Calculated properties

DFT-PBEsol gives monoclinic Y8Te3 (space group #12) a volume of 28.7 Å^3/atom.

DFT-PBEsol predicts that orthorhombic Zr6MnAu (space group #47) has a volume of 19.8 Å^3/atom.

SevenNet-l3i5 (machine-learned potential) predicts that cubic Co4N (space group #221) has a volume of 10.3 Å^3/atom.

CHGNet 0.3.0 (machine-learned potential) gives orthorhombic VS (space group #62) (-1.6% biaxial strain in the (010) plane) a volume of 13.4 Å^3/atom. Measurements on unstrained VS (Pnma) find a volume of 14.11 Å³/atom (diffraction).